Calculated properties

HSE gives Fe on C's site in 3C-SiC (F-43m) (neutral, Fe relaxed off the site, like an interstitial beside a vacancy) (remark: from a small supercell, whose images affect the defect strongly) an iron–silicon separation (3 closest Si atoms neighbouring Fe or its initial position) of 2.05 Å, a Fe–Si stretching force constant for the 3 nearest Si atoms among the neighbors of Fe and of its initial site of 15.2 eV/Å², an iron–carbon separation (3 closest C atoms neighbouring Fe or its initial position) of 2.22 Å, a Fe–C stretching force constant for the 3 nearest C atoms among the neighbors of Fe and of its initial site of 3.6 eV/Å², a 4th shortest Fe···Si contact distance among Si atoms adjacent to Fe or to its initial position of 2.84 Å and a radial force constant for the 4th shortest Fe–Si contact (counting Si atoms neighbouring Fe or its unrelaxed site) of -4.0 eV/Å².
r²SCAN+rVV10 predicts that one N2 molecule in hydrogenated amorphous silicon carbonitride (SiCN:H) with 39% H (modelled as Si36N22C28H54) (at one cell's lowest site, centred 2.17 Å from the nearest atom of the undisturbed glass, closest contact N to H 2.57 Å) (remark: not checked against measurements; the glass is a bond-switching model) has a solution energy (relative to the free gas, negative if bound) of -0.16 eV and a ZPE correction to E_sol of 0.03 eV.
harmonic transition-state theory on r²SCAN+rVV10//rev-vdW-DF2 gives SiClCH3(a) → SiCH3(a) + Cl(a) on the Si-terminated (111) face of NiSi2 (remark: the same calculation in rev-vdW-DF2 missed its lab check on barriers) a log10 of the forward rate coefficient in s⁻¹ at 200 °C of 10.4, a log10 of the forward rate coefficient in s⁻¹ at 300 °C of 10.8, a log10 of the forward rate coefficient in s⁻¹ at 400 °C of 11.1 and a log₁₀(k_−1/s⁻¹), reverse step, per site with θ = 1 for each reacting adsorbate, T = 300 °C of 7.8.
RPBE on rescaled PBEsol geometries predicts that the (301) cubic NiAl surface (Pm-3m) (unreconstructed, vicinal to Al-ended (100), second lowest-energy edge termination in PBEsol at midway chemical potentials, whose least coordinated atom is Al with 6 neighbours, with 0.5 more Al atoms per period than the crystal and its terraces would have) (remark: not checked against measurements) has a work function φ of 4.1 eV. As measured, NiAl (CsCl structure (B2), Pm-3m) has a work function of 4.81 eV ((110) face, photoemission low-energy cutoff).
collision-limit rate theory on PW6B95-D3(BJ)//ωB97X-D3(BJ) gives the gas-phase protolysis InF3 + N2H4 → In(NH2NH)F2 + HF (remark: the same calculation in ωB97M-V missed its lab check on rates; no saddle was found, and the real rate may be far lower; the pair may be trapped as a complex) a common logarithm of an upper bound on the second-order rate coefficient in cm³ molecule⁻¹ s⁻¹ at 100 °C in the infinite-pressure limit of -13.5, a common logarithm of an upper bound on the second-order rate coefficient in cm³ molecule⁻¹ s⁻¹ at 200 °C in the infinite-pressure limit of -12.6, a common logarithm of an upper bound on the second-order rate coefficient in cm³ molecule⁻¹ s⁻¹ at 300 °C in the infinite-pressure limit of -11.9 and a common logarithm of an upper bound on the second-order rate coefficient in cm³ molecule⁻¹ s⁻¹ at 400 °C in the infinite-pressure limit of -11.5.
transition-state theory on rev-vdW-DF2//r²SCAN+rVV10 predicts that ethanol adsorbed on clean (0001) facet of Co (0.84 nm² cell) (remark: this method missed its lab check on desorption) has an Arrhenius activation energy of molecular desorption at 250 °C of 0.53 eV, a log10 of the first-order rate constant for molecular desorption in s⁻¹ at 150 °C of 9.8, a log10 of the first-order rate constant for molecular desorption in s⁻¹ at 250 °C of 11.0, a log10 of the first-order rate constant for molecular desorption in s⁻¹ at 350 °C of 11.8 and a log10 of the first-order rate constant for molecular desorption in s⁻¹ at 450 °C of 12.3.
PBEsol + Boltzmann transport with a constant mean free path predicts that orthorhombic Pd3B (Pnma) (r2SCAN structure, axes c < a < b) (remark: the same calculation in r2SCAN missed its lab check) has an initial slope dρ_H/dB of the ordinary Hall resistivity for B ∥ a at 295 K (negative if electron-like) of 0.655 ×10⁻¹⁰ m³/C, an ordinary RH at 295 K (H ∥ b, low-field limit, negative if electron-like) of 1.40 ×10⁻¹⁰ m³/C, an ordinary Hall coefficient R0 in the low-field limit (T = 295 K, H ∥ c, negative for electrons) of -5.53 ×10⁻¹⁰ m³/C and an ordinary Hall coefficient R0 in the weak-field limit at 295 K, averaged over directions (negative for electron-like carriers) of -1.16 ×10⁻¹⁰ m³/C.
scalar-relativistic LDA predicts that an isolated pair of neutral Al and Kr atoms (lowest electronic state found, relative to the separate atoms) (remark: not checked against measurements) has an interatomic potential energy U(r) at r = 3 Å of -0.102 eV and an interatomic potential energy U(r) at r = 3.25 Å of -0.118 eV.
RPBE on r²SCAN geometries predicts that Ag diffusing by the vacancy mechanism in orthorhombic NiSi (Pnma) (on Ni's site, paired with a vacancy of Ni, axes b < a < c, rich limits set by the pure elements or spontaneous vacancies, ignoring other compounds) (remark: the same calculation in r2SCAN missed its lab check; an upper bound; diffusion in real samples may be far faster) has an activation energy of diffusion with equilibrium vacancies, Ni-rich of 4.08 eV and an activation energy of diffusion with equilibrium vacancies, Si-rich of 3.15 eV.
PBE0-D3(BJ)//ωB97X-D3(BJ) predicts that gaseous Ni(OH) (name: hydroxonickel) (remark: not checked against measurements; a ground state's spin is unsure) has an EA (adiabatic) of 1.09 eV and an anion VDE of 1.17 eV.
transition-state theory on optB88-vdW//r²SCAN+rVV10 predicts that the reaction Hhfac → hfac* + H* (by O-H scission, opening one of the surface's Si-O bonds; Hhfac = hexafluoroacetylacetone (enol)) on methylated amorphous SiO2 (a model of SiOCH), with 2.8 Si-CH3 and 1.4 OH per nm² (1.45 nm² cell, gas at 10 Pa) (remark: r2SCAN+rVV10 missed its lab check on sticking probabilities; one patch of a glass that a learned potential made; the slab may have a lower form; with estimated vibrations) has a log10 of the surface reaction rate constant relative to the adsorbed state, k in s⁻¹, T = 250 °C of -3.7.
DD-PBE0 + transition-state theory with r²SCAN prefactors gives amorphous indium gallium zinc oxide (In:Ga:Zn = 1:3:2 in atomic ratio) with interstitial hydrogen (168-atom sample no. 5) (remark: a learned potential made the glass; the activation energy is too high, to judge by measurements; the highest saddle's energy is only estimated) a diffusion activation energy of the defect (charge state +1, 100–400 °C) of 1.46 eV and a log10 D0 (cm²/s), q = +1, 100–400 °C of -1.2.